| formula | space group | case | experimental value | method | remark | result |
|---|---|---|---|---|---|---|
| ordered In₀.₅Ga₀.₂₅Al₀.₂₅P₀.₇₅Sb₀.₂₅ | #8 | - | - | GGA-PBEsol | - | ΔHf -0.2 eV per atom |
| NbSe2 | C2/m | - | NbSe2 (P-6m2): volume = 22.24 Å³/atom (diffraction) | SCAN+rVV10 | - | mean atomic volume 22 Å³/atom |
| Bi₃AlS₆ | #160 | - | - | r2SCAN+D3(BJ) | without LO-TO splitting | highest-frequency Γ mode without LO–TO splitting 353 cm-1 |
| InGa2Te2Se | Cm | +3% biaxial strain in the (001) plane | - | r2SCAN+D3(BJ) | without LO-TO splitting | highest-frequency Γ mode without LO–TO splitting 276 cm-1 |
| In₂B₃AsBi₄ | #160 | - | - | r²SCAN | - | density of states N(E) averaged over approximately EF ± 0.2 eV 0.345 states/eV per atom |
| Y₃AlSb₄ | #160 | - | - | LAK | doubtful: it includes the strain energy of another functional's geometry | ΔHf -0.6 eV per atom |
| AgMgBi | #216 | pressure: 3 GPa | - | HSE | - | theoretical VBM–CBM gap 0.0 eV |
| MgCN2 | P63/mmc | -1.2% uniaxial strain along [1-100] | - | HSE | - | mean lateral strain ε_lat 0.227 % |
| Ra2CdSeO6 | Fm-3m | - | - | GGA-PBEsol | - | bulk modulus B0 119 GPa |
| Hg₂Mg₄SeTe₅ | #156 | +1.6% [112̄0] uniaxial strain | - | GW (G0W0@r2SCAN) | - | theoretical smallest direct gap 0.747 eV |
| ordered Sc₃Al₀.₅Ga₀.₅Si₂ | #12 | (001)-plane biaxial strain: +1.6% | - | r²SCAN | - | density of states N(E) averaged over approximately EF ± 0.4 eV 0.521 states/eV per atom; strain energy per atom 7.257 meV per atom; average in-plane stress (tensile positive) 3.726 GPa |
| Sc₃PdC | #140 | - | - | HSE | doubtful: it includes the strain energy of another functional's geometry | ΔHf -0.8 eV per atom |
| Cd₃Zn₂Al | #65 | - | - | HSE03 | - | mean atomic volume 20 Å³/atom |
| ordered LiIn₀.₅Al₀.₅SeS | #5 | - | - | GGA-PBEsol | - | orientationally averaged effective hole mass (harmonic average) 0.604 mₑ; modulus of rigidity (Hill average) 17.00 GPa; Young's modulus (Voigt–Reuss–Hill average) 44.60 GPa; highest zone-center phonon frequency of the computed cell 424.0 cm-1; mixing energy relative to Li₂InAlSe₄ and Li₂InAlS₄ in the I4̄ structure 3.311 meV per atom; νH 0.312 |
| inverse Heusler Mn₂RuSn | #216 | (111)-plane biaxial strain: -1.5% | - | GGA-PBEsol | doubtful | magnetic moment per atom 0.5 μB/atom |
| ordered Zn₀.₅Cd₀.₅Se | #156 | 1:1 superlattice | - | GGA-PBEsol | - | mean atomic volume 25 Å³/atom |